Calculated properties

When Sc2PtPd (P4/mmm) is calculated with PBEsol, the cell volume per atom is 17.4 A^3/atom.

We ran LDA on ZrNbSe₄ (I-4m2, No. 119) (-0.5% [001] uniaxial strain) and found that its cell volume per atom is 22.1 A^3/atom.

When chalcopyrite CdSnAs₂ (I-42d, No. 122) (+3% [110] uniaxial strain) is calculated with HISS, the cell volume per atom is 28.1 A^3/atom.

When W3S5Se (P3m1) is calculated with optPBE-vdW, the cell volume per atom is 19.3 A^3/atom.

We ran PET-OMat-S (machine-learned potential) on RbScTe2 (R-3m) (-0.5% uniaxial strain along [1-100]) and found that its cell volume per atom is 34.7 A^3/atom.

We ran MACE-MPA-0 (machine-learned potential) on Ag6As2O6SeS (R3) and found that its cell volume per atom is 18.6 A^3/atom.

We ran PBEsol on ordered Zn₀.₅Cd₀.₅At₂ (P222₁, No. 17) and found that its cell volume per atom is 41.1 A^3/atom.

We ran LDA on IrCu₈ (I4/mmm, No. 139) and found that its cell volume per atom is 11.3 A^3/atom.

We ran rSCAN on NaLiS (F-43m, No. 216) and found that its cell volume per atom is 19.7 A^3/atom.

When LaAuOS (Cmme, No. 67) is calculated with LDA, the cell volume per atom is 18.3 A^3/atom.

When Mg7ZnGe4 (P-43m) is calculated with LDA, the cell volume per atom is 20.4 A^3/atom.

When ordered Cu₅Sn₀.₅Ge₀.₅ (C2/m, No. 12) is calculated with r²SCAN, the cell volume per atom is 12.6 A^3/atom.

When CdZn₅S₄Se₂ (P3m1, No. 156) (at a pressure of 0.5 GPa) is calculated with PET-OMat-S (machine-learned potential), the cell volume per atom is 22.1 A^3/atom.

Measurements on Ag3Sn (Pmmn) find a volume of 18.49 Å³/atom (diffraction). We ran PBEsol on epsilon-Ag₃Sn (Pmmn, No. 59) and found that its cell volume per atom is 18.2 A^3/atom.

We ran MS-B86bl on Zr₂AsPTeSe (Cm, No. 8) and found that its cell volume per atom is 21.0 A^3/atom.

We ran r²SCAN on Rb2Zn2OSe2 (C2/m) and found that its cell volume per atom is 24.0 A^3/atom.

When CaSnPb3S5 (Imm2) is calculated with PBEsol, the cell volume per atom is 24.8 A^3/atom.

When Cd2OSe (Fdd2) is calculated with r²SCAN, the cell volume per atom is 21.6 A^3/atom.

In the lab, MnPd (Pm-3m) shows a volume of 15.63 Å³/atom (diffraction). We ran HISS on CsCl-type MnPd (remark: not the ground state) and found that its cell volume per atom is 15.8 A^3/atom.

We ran CHGNet 0.3.0 (machine-learned potential) on Zr3MnO (Pm-3m) and found that its cell volume per atom is 18.3 A^3/atom.

When KNa₂AuS₂ (Pnnm, No. 58) is calculated with N12, the cell volume per atom is 27.8 A^3/atom.

We ran PET-MAD-S 1.6 (machine-learned potential) on In₂GaN₃ (P-3m1, No. 164) (at a pressure of 10 GPa) and found that its cell volume per atom is 11.0 A^3/atom.

We ran r2SCAN+D4+SOC on InGaSeTe (P3m1) and found that its cell volume per atom is 30.3 A^3/atom.

When TiV₂MoN₄ (P3m1, No. 156) is calculated with PET-OMat-S (machine-learned potential), the cell volume per atom is 9.3 A^3/atom.

When BaZrAu2Ga2 (Amm2) is calculated with HSE06, the cell volume per atom is 23.2 A^3/atom.

Experimentally, GaNbO4 (C2) has a volume of 12.59 Å³/atom (diffraction). We ran r²SCAN on GaNbO₄ (F-43m, No. 216) and found that its cell volume per atom is 25.1 A^3/atom.

We ran SevenNet-l3i5 (machine-learned potential) on TiNbMoRu (F-43m, No. 216) and found that its cell volume per atom is 16.0 A^3/atom.

We ran PBEsol on Ga₃Al₂P₃Sb₂ (Imm2, No. 44) (under biaxial strain of -2% in the (001) plane) and found that its cell volume per atom is 22.8 A^3/atom.

When MgGeSb₂O₈ (C2/m, No. 12) is calculated with r2SCAN+D3(BJ)-ATM, the cell volume per atom is 12.2 A^3/atom.

We ran PBEsol on Ca₂PdNiZn (Imm2, No. 44) (under biaxial strain of +3% in the (001) plane) and found that its cell volume per atom is 20.3 A^3/atom.

Measurements on MnB2 (P6/mmm) find a volume of 7.92 Å³/atom (diffraction). We ran PBEsol on MnB2 (Cmmm) (remark: not the ground state) and found that its cell volume per atom is 7.3 A^3/atom.

We ran PBEsol on SnPtS₄ (Imma, No. 74) and found that its cell volume per atom is 21.9 A^3/atom.